DFT results

* MnAl (Pm-3m): SCAN density of states within about 0.2 eV of the Fermi level 0.532 states/eV per atom, mean Fermi velocity 5.225 10⁵ m/s, spin polarisation near the Fermi level -43.03 %, largest spin moment on one atom 3.275 μB [observed: MnAl (τ, P4/mmm): ordered moment 1.94 μB (for Mn)]
* LuScSe2 (P-3m1): PET-OMat-S (machine-learned potential) formation energy -1.60 eV/atom
* D03-ordered Fe3Al, [110] axis strained uniaxially by +1.5%: HSEsol magnetic moment 1.99 μB/atom [observed: unstrained Fe3Al (Fm-3m): saturation moment per atom 1.3 μB]
* Ti2CrN (P63/mmc): r2SCAN density of states within about 0.2 eV of the Fermi level 0.629 states/eV per atom, spin polarisation near the Fermi level 30.96 %, largest spin moment on one atom 2.967 μB
* Ga5AlN3As3 (P3m1): PET-OMAD-S (machine-learned potential) bulk modulus 97 GPa
* BaCaGeS4 (P21/m): AM05 calculated band gap 2.40 eV
* La6Al2O (Fm-3m): HSE06 density of states within about 0.2 eV of the Fermi level 0.625 states/eV per atom
* B2 TaRu (Pm-3m), at 3 GPa: PBEsol+DMFT largest lasting moment of a d shell in the paramagnet 0.229 μB, largest instantaneous moment of a d shell 1.514 μB, mass enhancement of the quasiparticles 1.179
* selenospinel CuRh2Se4, ε_biax = -1.5% in the (100) plane: MACE-MPA-0 (machine-learned potential) volume 19.9 Å³/atom
* CdInBiTe (R3m): LDA formation energy -0.08 eV/atom
* SrAl2P2 (P63/mmc): PET-OMAD-S+D3(BJ) (machine-learned potential) volume 21.5 Å³/atom
* zinc-blende SnTe: PBEsol volume 44.5 Å³/atom [observed: SnTe (Fm-3m): volume 31.55 Å³/atom (diffraction)]
* CrTi3C2N2 (P3m1): r2SCAN+rVV10 density of states within about 0.2 eV of the Fermi level 0.592 states/eV per atom
* Sr3Bi2O8 (R-3m): HSE06 calculated smallest direct gap 2.891 eV
* CeNF (R-3m): r2SCAN+D3(BJ) formation energy -2.85 eV/atom
* Sc2ZrCo3 (P4/mmm): HSE06 (remark: doubtful) density of states within about 0.2 eV of the Fermi level 0.321 states/eV per atom, spin polarisation near the Fermi level 33.54 %